DFT results

Compound; Space group; Case; experiment; Method; Remark; Result
Mg3Zr2; R-3m; +2% biaxial strain parallel to (0001); -; DFT-PBEsol; without LO-TO splitting; highest zone-center phonon frequency 244 cm-1
Be2CdSe5Zn2; R3m; -; -; SevenNet-l3i5 (machine-learned potential); -; volume 22.3 Å³/atom
CsCl-type barium telluride; -; -1.5% equibiaxial strain in (001), other strain components zero; -; DD-RSH-CAM; -; theoretical band gap 1.42 eV
AgCuHgI4; I-4; -; -; DFT-PBEsol; -; volume 33.8 Å³/atom
4H-ZnS; P63mc; -0.5% uniaxial strain along [0001]; unstrained ZnS (4-layer polytype, P63mc): volume = 19.81 Å³/atom (diffraction); DFT (r2SCAN); -; volume 19.5 Å³/atom
Ag2Mo2RhRu3; Amm2; -; -; r2SCAN+SOC; -; volume 14.8 Å³/atom
Cu2GeTe4Zn; I-4; uniaxially strained by +2% along [100]; -; DFT-PBEsol; -; volume 26.7 Å³/atom
AgCuCdSiTe4; I-4; -1% biaxial strain in the (110) plane; -; DFT (r2SCAN); -; lowest optical phonon at the zone centre (negative if imaginary) 32.79 cm⁻¹
BrCl2F6K3; C2/m; -; -; DFT (LDA); doubtful: it includes the strain energy of another functional's geometry; formation energy -1.94 eV/atom
SnSi2Ge3; Cm; +1% biaxial strain in the (001) plane; -; rVV10; -; "energy relative to the unstrained cell 1.847 meV/atom; mean in-plane stress, positive in tension 1.180 GPa"
Ag6AuCd2Zn3; C2/m; -; -; PET-OMat-S (machine-learned potential); -; bulk modulus 79 GPa
V2Ru3Zn; P4/mmm; -; -; DFT-PBEsol; without LO-TO splitting; highest zone-center phonon frequency 285 cm-1
Pt2Zr; I4/mmm; -; -; r2SCAN+D3(BJ)+SOC; -; volume 17.2 Å³/atom
PtSSe; C2/m; -; -; HSE06+D3(BJ); -; lowest optical phonon at the zone centre (negative if imaginary) 104.8 cm⁻¹
TaV4; R-3m; -; -; hybrid DFT (HSE06); -; theoretical band gap 0.00 eV
B2FeInO6; R-3; uniaxially strained by +1% along [11-20]; -; hybrid DFT (HSE06); not the ground state; "lattice constant a 4.729 Å; lattice constant c 14.99 Å; density 4.914 g/cm³; mean distance to the nearest neighbour 1.519 Å; shortest distance from B to its first shell of neighbours 1.374 Å; longest distance from B to its first shell of neighbours 1.376 Å"
MgNScZr2; P4/mmm; +2.4% equibiaxial strain in (001), other strain components zero; -; hybrid DFT (HSE06); without LO-TO splitting; highest zone-center phonon frequency 509 cm-1
CK2N4Na2Si; Cm; -; -; DD-r2SCANH; -; theoretical band gap 3.66 eV
HfN2Zn; I-42d; +2.4% equibiaxial strain in (001), other strain components zero; -; r2SCAN+D3(BJ); -; static dielectric constant 12.0
GeTiZn; P-6m2; -; -; SevenNet-l3i5 (machine-learned potential); without LO-TO splitting; highest zone-center phonon frequency 262 cm-1
C4Ti2V3; C2/m; under 12 GPa; -; DFT-PBEsol; -; lowest optical phonon at the zone centre (negative if imaginary) 237.7 cm⁻¹
AlAs3Ga4Sb2; R3m; -; -; DFT (r2SCAN); -; "lattice constant a 4.147 Å; lattice constant c 50.70 Å; density 5.107 g/cm³; mean distance to the nearest neighbour 2.502 Å"
Y2MgAl; P4/mmm; -; -; hybrid DFT (HSE06); -; theoretical band gap 0.00 eV
ordered InTe0.75S0.25; Pm; -; -; AM05; doubtful: it includes the strain energy of another functional's geometry; energy of mixing from InS and InTe in the Pnnm structure 21.03 meV/atom
C2PSbSc4; P-6m2; -; -; hybrid DFT (HSE06); -; density of states within about 0.2 eV of the Fermi level 0.173 states/eV per atom
GeSc2Te4; R-3m; +0.5% biaxial strain in the (0001) plane; -; DFT (LDA); without LO-TO splitting; highest zone-center phonon frequency 250 cm-1
CaLaO6TaZn; Cm; -; -; SG4; doubtful; mean electron effective mass 1.20 m_e
Hf3InN; Pm-3m; -; -; MACE-MPA-0 (machine-learned potential); -; "longitudinal speed of sound in a polycrystal 4.500 km/s; transverse speed of sound in a polycrystal 2.428 km/s; elastic Debye temperature 309.8 K"
Al3Ga5Se7Te; P3m1; -; -; HSE06+D3(BJ); -; "theoretical smallest direct gap 1.489 eV; hole mass (harmonic mean over directions) 0.275 m_e; shear modulus (Hill average) 22.78 GPa; Young's modulus (Hill average) 56.54 GPa; elastic constant C11 103.2 GPa; elastic constant C12 27.54 GPa"
Ag4S5Se3Si2Zn2; P1; -; -; SCAN; doubtful: it includes the strain energy of another functional's geometry; energy of mixing from Ag2ZnSiS4 and Ag2ZnSiSe4 in the Pmn21 structure 0.130 meV/atom
C5Zr4; I4/m; -; -; DFT (r2SCAN); -; lowest optical phonon at the zone centre (negative if imaginary) 168.8 cm⁻¹
As3BGa4Sb2; R3m; -; -; PET-OMat-S (machine-learned potential); -; volume 24.2 Å³/atom